compound & symmetry & system & theory & result & lab value \\
\hline
O$_{3}$Ti & R$\bar{3}$m & - & r2SCAN+SOC & net magnetization 0.50 μB per atom & - \\
Mn$_{3}$Si & Pm$\bar{3}$n & - & LDA & electronic density of states near the Fermi level (within about 0.2 eV) 1.536 states/eV per atom; degree of spin polarisation around E$_{F}$ 19.82 %; largest single-site spin moment (m$_{max}$) 0.342 μB & Mn3Si (Fm-3m): ordered moment 0.19 μB (single crystal, for Mn, single-crystal neutron diffraction) \\
Ge$_{2}$IrNi$_{2}$Pt & P4mm & - & PET-OMat-S (machine-learned potential) & arithmetic mean of the Voigt and Reuss shear moduli 56.42 GPa; E$_{Hill}$ 154.7 GPa; single-crystal elastic constant C11 244.5 GPa; single-crystal elastic constant C12 178.0 GPa; single-crystal elastic constant C13 159.9 GPa; single-crystal elastic constant C33 327.8 GPa & - \\
Cd$_{4}$S$_{5}$Te$_{2}$Zn$_{3}$ & R3m & P = 3 GPa & HISS & cell volume per atom 24.0 Å³/atom & - \\
S$_{3}$Sb$_{2}$ & P2$_{1}$/c & -0.8% biaxial strain parallel to (010) & HISS+SOC & calculated E$_{g}$^dir 2.520 eV & unstrained S3Sb2 (Pnma): smallest direct gap 1.72 eV (single crystal, direct, optical absorption) \\
C$_{3}$SiTiV & P3m1 & - & vdW-DF3-opt1 & electronic density of states near the Fermi level (within about 0.2 eV) 0.436 states/eV per atom & - \\
InAl4N5 & Imm2 & - & AK13 & conduction-band effective mass 0.37 m0 & - \\
InAlGa2TeSe3 & Cm & - & HSE06+D3(BJ) & cell volume per atom 26.2 Å³/atom & - \\